Calculated properties

Calculations on Cu2Ga2Te3S (C2) with HSE12s yield a v_L (polycrystal) of 4.098 km s⁻¹, a transverse wave speed c_T in a polycrystalline solid of 2.266 km s⁻¹ and a Debye temperature from elastic constants of 255.8 K.
With r²SCAN+SOC, we obtain for MoTa₂W₃ (Amm2) a density of states within about 0.4 eV of the Fermi energy of 0.450 states/eV per atom and an excess enthalpy over a mechanical mixture of Cmmm W₅Mo and Cmmm Ta₅Mo of -93.57 meV atom⁻¹.
With PBEsol, we obtain for MgCd2ZnSe4 (Pm) (at 0.5 GPa) (remark: doubtful) an average high-frequency dielectric constant of 6.668 and a mean long-wavelength refractive index of 2.582.
With EAM (force field), we obtain for Al₂AuNiTi₂ (P6̄m2) a C44 of 12.51 GPa, a ν_H of 0.385, a v_L (polycrystal) of 4.205 km s⁻¹, a transverse wave speed c_T in a polycrystalline solid of 1.821 km s⁻¹ and a Debye temperature from elastic constants of 239.3 K.
With r2SCAN, we obtain for Ba₄HIN₂ (R3̄m) (uniaxial ε_[0001] = +2.25%, ε_⊥ = 0) a strain energy E_s of 2.622 meV atom⁻¹ and a uniaxial stress (+ tensile, − compressive) of 1.327 GPa.
Calculations on CInZr₂ (R3m) with PBEsol yield a C13 of 61.84 GPa, a C33 of 232.1 GPa, a C44 of 71.86 GPa, a direction-averaged Drude plasma frequency of 3.695 eV, an unscreened plasma energy in the basal plane of 4.384 eV and a Drude plasma energy ħω_p along the c axis of 1.586 eV.
Calculations on TiNbC (R3m) with LDA yield a density of states within about 0.2 eV of the Fermi energy of 0.725 states/eV per atom and an average band velocity magnitude at E_F of 3.358 10⁵ m/s.
Calculations on Mo₂Si₄TaV (Pmm2) with RPA@r²SCAN yield a ΔH_f of -0.22 eV atom⁻¹.
With HSE06, we obtain for BiO₃Sc (R3̄) a calculated E_g (direct) of 3.420 eV.
With PET-OMAD-S (machine-learned potential), we obtain for In₂Te (Cmcm) (+2% biaxial strain parallel to (100), zero out-of-plane strain) a lowest zone-centre optic mode frequency (negative when imaginary) of 17.47 cm-1.
Calculations on ε-Ag₃Sn with r2SCAN yield a V/N of 18.8 Å³ per atom. Measurements on it find a volume of 18.49 Å³/atom (diffraction).
With PBEsol, we obtain for Al₃As₂In₂Sb₃ (R3m) a C33 of 103.0 GPa, a C44 of 24.57 GPa, a ν_H of 0.280, an empirically estimated Vickers hardness of 4.235 GPa, a v_L (polycrystal) of 4.386 km s⁻¹ and a transverse wave speed c_T in a polycrystalline solid of 2.425 km s⁻¹.
With HSE06, we obtain for Heusler Co₂MnSb (Fm3̄m) a ΔH_f of -0.25 eV atom⁻¹.
With r2SCAN, we obtain for Cu₃Ir (P6₃/mmc) a density of states within about 0.2 eV of the Fermi energy of 0.891 states/eV per atom.
Calculations on Ca₂Cu₂GeSi (P6̄m2) with PBEsol yield a theoretical density of 4.331 g/cm^3, an average nearest-neighbor distance ⟨d_NN⟩ of 2.608 Å, a length of lattice vector a of 4.082 Å, a lattice parameter c of 8.181 Å and a mean Cu-site bond distance (CN = 3) of 2.357 Å.
Calculations on S₄Sn₃Te₂ (P3̄m1) with rVV10 yield a density of states within about 0.2 eV of the Fermi energy of 0.389 states/eV per atom, a G_Hill of 12.91 GPa, an E_VRH of 34.00 GPa, a C11 of 71.10 GPa, a C12 of 29.56 GPa and a C13 of 16.75 GPa.
Calculations on BiLi₂SbSe₄ (P2/m) with MACE-MPA-0 (machine-learned potential) yield a ΔH_f of -0.69 eV atom⁻¹.
With r2SCAN, we obtain for PbSn₂Te₃ (P6₃22) a V/N of 33.8 Å³ per atom.
Calculations on manganese hexafluorozirconate (MnZrF₆) (Fm3̄m) (fixed MnTiF₆ cell) with HSE06 yield a calculated E_gap of 4.90 eV.
Calculations on BiTi₂ (I4/mmm) (under biaxial strain of +2% in the (100) plane) with AM05 yield a calculated E_gap of 0.00 eV.
With PBEsol, we obtain for FeMnNb₄Ta₄ (Cmmm) (uniaxial ε_[010] = +2.4%, ε_⊥ = 0) (remark: without LO-TO splitting) a highest Γ-point phonon frequency of 251 cm-1.
With rVV10, we obtain for Br₂CY₂ (R3̄m) a lowest zone-centre optic mode frequency (negative when imaginary) of 76.50 cm-1.
Calculations on BeHgS₂ (Pmc2₁) with PBEsol (remark: without LO-TO splitting) yield a highest Γ-point phonon frequency of 574 cm-1.
With r²SCAN+D3(BJ), we obtain for Au₂GeTe₃ (Cmc2₁) a density of states within about 0.4 eV of the Fermi energy of 0.251 states/eV per atom.